Simulation summary

Compound; Symmetry; Case; measured; Functional; Remark; Result
FrLiMgTeSe; C2221, No. 20; -; -; DFT-r2SCAN; -; formation energy -1.37 eV per atom
Sr-Ag-Al compound SrAgAl6; P4/mmm, No. 123; -; -; PET-OMat-S (machine-learned potential); -; wavenumber of the lowest-lying optical phonon at the Brillouin zone centre (negative if imaginary) 40.37 1/cm
K2NiF2Br2; C2/m, No. 12; -; -; DFT-r2SCAN; doubtful; hole eff. mass (directional harmonic avg.) 3.150 mₑ
Sn3Pt2S8Se2; P3m1, No. 156; -1.5% [11-20] uniaxial strain; -; r2SCAN+D3(BJ); without LO-TO splitting; highest optical phonon frequency at Γ 369 1/cm
LiSb3O4Cl2; Amm2, No. 38; -; -; SevenNet-l3i5+D3(BJ) (machine-learned potential); -; atomic volume 16.1 Å3/atom
Mo-Ni-Ga compound Mo2NiGa; F-43m, No. 216; using the Fe2NiGa cell parameters; -; PBEsol+SOC; -; net magnetization 0.00 Bohr magnetons per atom
sodium yttrium silver iodide (Na2YAgI6); R3, No. 146; -; -; DFT-r2SCAN; -; me* 1.36 mₑ
Cs2Ag2SeTe; P-6m2; -; -; AM05; -; wavenumber of the lowest-lying optical phonon at the Brillouin zone centre (negative if imaginary) 36.09 1/cm
Ca-Au-Ag compound Ca2AuAg; P4/mmm, No. 123; -; -; DFT-HSE06; -; wavenumber of the lowest-lying optical phonon at the Brillouin zone centre (negative if imaginary) 32.10 1/cm
RbHI2; I4/mcm, No. 140; -; -; DFT-PBEsol; -; calculated minimum direct band gap 3.799 eV
RbHCl2; I4/mcm, No. 140; -; -; PET-OMat-S+D3(BJ) (machine-learned potential); -; "C44 5.96 GPa; frequency of the highest optical mode at Γ in the computed cell 919.1 1/cm; Hill-averaged Poisson ratio 0.287; speed of sound (longitudinal, polycrystalline) 3.109 km s⁻¹; S-wave velocity of the polycrystalline material 1.699 km s⁻¹; θD from elastic constants 190.2 K"
K5H4F; C2/m; -; -; DFT-r2SCAN; doubtful; me* 0.67 mₑ
Sn5GeSi4; Imm2; -; -; TASK; -; me* 0.14 mₑ
Pd3TeS4Se; R3, No. 146; -; -; r2SCAN+rVV10; doubtful: it includes the strain energy of another functional's geometry; formation energy -0.31 eV per atom
Rb2I2BrCl3; R3m, No. 160; -; -; DFT-PBEsol; -; formation energy -1.18 eV per atom
anatase titanium dioxide; -; +1% [110] uniaxial strain; unstrained TiO2 (I41/amd): volume = 11.37 Å³/atom (298 K, diffraction); DFT-PBEsol; -; atomic volume 11.3 Å3/atom
Al3GaN3P; Cm, No. 8; -; -; DFT-PBEsol; -; "frequency of the highest optical mode at Γ in the computed cell 653.6 1/cm; enthalpy of mixing ΔH_mix from the Cm end members Ga4N3P and Al4N3P 4.351 meV per atom"
KB2NbO6; R-3; -; -; r2SCAN+D3(BJ)-ATM; -; "wavenumber of the lowest-lying optical phonon at the Brillouin zone centre (negative if imaginary) 120.3 1/cm; mean electronic dielectric constant ε∞ 3.452; zero-frequency electronic refractive index (directional average) 1.858; birefringence (ne − no) -0.321"
iridium germanide (IrGe); P213, No. 198; -; -; optB88-vdW; without LO-TO splitting; highest optical phonon frequency at Γ 210 1/cm
ZnCd2Ge3As6; C2, No. 5; -; -; DFT-PBEsol; -; formation energy -0.02 eV per atom
MgCd4Te5; I-4; -; -; DFT-PBEsol; -; "C13 34.67 GPa; C33 51.01 GPa; C44 18.88 GPa; Hill-averaged Poisson ratio 0.349; speed of sound (longitudinal, polycrystalline) 3.271 km s⁻¹; S-wave velocity of the polycrystalline material 1.577 km s⁻¹"
Sn3NO4F3; R3; -; -; DFT-HSE06; -; "calculated minimum direct band gap 2.764 eV; hole eff. mass (directional harmonic avg.) 3.086 mₑ"
Ag3SbSe3; R3c, No. 161; -; -; GW (G0W0 from r2SCAN); -; calculated band gap 1.45 eV
TaSn3S5Se3; Pm, No. 6; -; -; rVV10; -; K0 33 GPa
InGa2AlN2As2; Pm, No. 6; at 4 GPa; -; PBEsol+D3(BJ); -; density of states N(E) averaged over approximately EF ± 0.2 eV 0.146 states/eV per atom
TiSi3C4; Pmm2, No. 25; -; -; MS1; -; atomic volume 11.1 Å3/atom
Ta-Rh-Zn compound TaRh2Zn; Fm-3m, No. 225; -; -; DFT-PBEsol; -; "density of states N(E) averaged over approximately EF ± 0.2 eV 0.730 states/eV per atom; Fermi-surface average of vF 2.985 10⁵ m/s; direction-averaged ωp 3.747 eV; product of resistivity and electron mean free path, averaged over directions 12.43 10⁻¹⁶ Ω m²"
AlInTe2; P4/mmm; -; -; OFR2; -; atomic volume 26.9 Å3/atom
beryllium zinc sulfide (BeZnS2); Cm, No. 8; -; -; SG4; doubtful; me* 0.40 mₑ
CdI2-type SiS2; P-3m1; +2.25% uniaxial strain along [11-20]; -; r2SCAN+D3(BJ); -; "ΔE vs. the undeformed cell 5.407 meV per atom; longitudinal stress in uniaxial tension (+) or compression (−) 4.224 GPa"
8H-silicon carbide; P63mc, No. 186; +1.5% [0001] uniaxial strain; -; Vashishta (force field); -; "ΔE vs. the undeformed cell 2.568 meV per atom; longitudinal stress in uniaxial tension (+) or compression (−) 5.293 GPa"
Sn5SeTe4; R-3m, No. 166; -; -; MVS; -; calculated band gap 0.17 eV